DFT results

Q: What does PET-OMat-S (machine-learned potential) give for TbAg2Ga in Fm-3m (remark: without LO-TO splitting)?
A: The highest-frequency Γ mode without LO–TO splitting is 133 1/cm.

Task: estimate the GGA-PBE result for Fe7Co in P2/m (-0.8% biaxial strain in the (100) plane).
Answer: volume 11 A^3/atom

Q: What does rigid-ion Morse (force field) give for Ge2ZrTiO8 in P2 (-0.75% biaxial strain in the (001) plane)?
A: The volume is 11 A^3/atom.

Task: estimate the GGA-PBEsol result for Pb2TeS in Imma (in the unit cell of In2TeS).
Answer: theoretical bandgap 0.0 eV

Measurements on unstrained AlN (P63mc) find a volume of 10.43 Å³/atom (diffraction).
Q: What does PET-OMAD-S (machine-learned potential) give for AlN in F-43m (+1.6% (110) biaxial strain)?
A: The volume is 11 A^3/atom.

In the lab, K2PdC2 (P-3m1) shows a smallest direct gap of 2.55 eV (powder, diffuse reflectance).
Q: What does GW (G0W0@PBE) give for K2PdC2 in P-3m1?
A: The theoretical direct band gap is 1.955 eV.

Task: estimate the SevenNet-0 (machine-learned potential) result for LiBiCr4O8 in Imm2 (remark: doubtful).
Answer: volume 12 A^3/atom

Q: What does GGA-PBE give for NbWMoSi6 in Fmm2 (+2.4% equibiaxial strain in (001), other strain components zero)?
A: The mean density of states in a window of roughly ±0.2 eV centred on EF is 0.310 states/eV per atom, the total energy per atom referenced to zero strain is 24.28 meV/atom and the mean biaxial stress (tension positive) is 11.11 GPa.

Task: estimate the GGA-PBE result for YScAlN3 in Imm2.
Answer: formation enthalpy -1.5 eV atom⁻¹

Task: estimate the LDA result for In2Ga6TeSe7 in P3m1 (shear strain of +1.8% between the [1-100] and [0001] directions).
Answer: CBM effective mass 0.07 m_0

Task: estimate the PET-MAD-S 1.6+D3(BJ) (machine-learned potential) result for ZnHgSeTe in Pmm2.
Answer: volume 28 A^3/atom

Experiment gives FeCl3 (rhombohedral) at ambient pressure an ordered moment of 4.3 μB (for Fe, neutron diffraction).
Q: What does GGA-PBE give for FeCl3 in Pm-3m (P = 4 GPa)?
A: The maximum spin magnetic moment on a single atom is 3.527 μB.

Experiment gives TiO (cubic, Fm-3m) at ambient pressure a density of 4.93 g/cm³.
Task: estimate the LDA result for TiO in P4_2/mmc (P = 10 GPa).
Answer: a 3.063 angstrom, length of lattice vector c 4.794 angstrom, density 4.716 g/cm^3, mean nearest-neighbour distance 1.945 angstrom and O-site bond length averaged over the 4 nearest neighbours 1.945 angstrom

In the lab, CrSi2 (P6422) shows a highest zone-centre phonon of 456 cm⁻¹ (single crystal, 295 K, circularly polarised Raman).
Q: What does PW91 give for CrSi2 in Fm-3m (remark: without LO-TO splitting)?
A: The highest-frequency Γ mode without LO–TO splitting is 307 1/cm.

Task: estimate the PET-MAD-S 1.6 (machine-learned potential) result for TaMo2N3 in P6_3/mmc (remark: without LO-TO splitting).
Answer: highest-frequency Γ mode without LO–TO splitting 528 1/cm

Task: estimate the GGA-PBEsol result for a nanosheet of SnBiSbSe4.
Answer: theoretical bandgap 0.4 eV

Task: estimate the GGA-PBE result for Mo6SbTe8 in R-3.
Answer: volume 26 A^3/atom

Q: What does r²SCAN give for HfTaV4N6 in P3m1 (-0.8% (10-10) biaxial strain)?
A: The length of lattice vector c is 14.51 angstrom, the density is 9.543 g/cm^3, the mean nearest-neighbour distance is 2.093 angstrom, the min. V–1NN distance is 2.053 angstrom, the maximum first-shell V–neighbour separation r_max is 2.103 angstrom and the (10-10) out-of-plane strain is 0.756 %.

Task: estimate the r²SCAN+rVV10 result for TiMo2Co2Si3 in Cmcm (at 6 GPa).
Answer: volume 13 A^3/atom

Task: estimate the GGA-PBEsol result for Hf2TaGeO8 in Pmm2 (P = 3 GPa).
Answer: volume 10 A^3/atom

Task: estimate the SevenNet-0 (machine-learned potential) result for SiSn in P3m1 (remark: without LO-TO splitting).
Answer: highest-frequency Γ mode without LO–TO splitting 403 1/cm

Q: What does WC give for NbP in I41md (-2% uniaxial strain along [110])?
A: The volume is 16 A^3/atom.

Task: estimate the LDA result for TiWO5 in Amm2.
Answer: mean density of states in a window of roughly ±0.2 eV centred on EF 0.106 states/eV per atom

Task: estimate the RPBE result for PtPdCl8 in Imm2.
Answer: elastic-constant Debye temperature TD 166.1 K